Simulation summary

| Crystal | Symmetry | System | Method | Remark | Formation energy [eV per atom] | measured |
|---|---|---|---|---|---|---|
| bismuth tellurium chloride | P63mc | - | LDA | - | -0.6 | formation enthalpy -0.571 eV per atom (give or take 0.023, at 298 K, from vapour pressures) |
| Cd3SSe2 | Cc | - | r2SCAN | doubtful: it includes the strain energy of another functional's geometry | -0.8 | - |
| AlB2N2P | P-6m2 | - | LDA | - | -0.3 | - |
| Hf4VN3 | P63/mmc | - | PBEsol | - | -1.4 | - |
| Er3Co5Ni6B4 | P6/mmm | - | PBE | - | -0.5 | - |
| Y2GaAlP4 | Cm | - | PBEsol | - | -0.6 | - |
| Ti4CAs | I-4m2 | - | SevenNet-l3i5 (machine-learned potential) | - | -0.4 | - |
| SbFeO3 | P4mm | - | r2SCAN | doubtful: it includes the strain energy of another functional's geometry | -1.4 | - |
| Co2NiP2O8 | P21/c | - | PBE+U | - | -2.1 | - |
| FeCoPtNi | Pmmm | - | PET-OMat-S (machine-learned potential) | - | -0.2 | - |
| VW3S8 | Imm2 | - | WC | doubtful: it includes the strain energy of another functional's geometry | -1.1 | - |
| CaZnZr2O6 | P4/mmm | - | PBEsol | - | -2.6 | - |
| Zn4AlVO8 | P2/m | - | PBE | - | -1.8 | - |
| ZrTaCo6Al4 | Pmm2 | - | r2SCAN | doubtful: it includes the strain energy of another functional's geometry | -0.4 | - |
| Ag9Sn5 | P3m1 | - | PET-OMAD-S (machine-learned potential) | - | 0.1 | - |
| Sn2Si2CGe3 | Pm | - | r2SCAN+rVV10 | doubtful: it includes the strain energy of another functional's geometry | 0.2 | - |
| SnHfSi2O8 | Pmmm | - | PBE | - | -2.3 | - |
| ordered InTe0.5S0.5 | Ima2 | - | PBEsol | doubtful: it includes the strain energy of another functional's geometry | -0.3 | - |
| Hf3ZrN4 | Cmmm | - | PBE | - | -1.9 | - |
| HfTi2IrSi4 | Pm | - | PBE | doubtful: it includes the strain energy of another functional's geometry | -0.6 | - |
| hafnium(IV) silicate | F222 | - | SevenNet-0+D3(BJ) (machine-learned potential) | - | -3.1 | HfSiO4 (I41/amd): formation enthalpy -2050 kJ/mol (powder, 298 K, drop solution calorimetry) |
| rhenium diboride | Pmmn | - | rSCAN | doubtful: it includes the strain energy of another functional's geometry | -0.4 | - |
| ordered Ti0.5Zr0.5N | P4/mmm | - | vdW-DF-C09 | doubtful: it includes the strain energy of another functional's geometry | -2.2 | - |
| GeSb2S4 | - | two-dimensional (2D) nanosheet | MACE-MPA-0 (machine-learned potential) | - | -0.2 | - |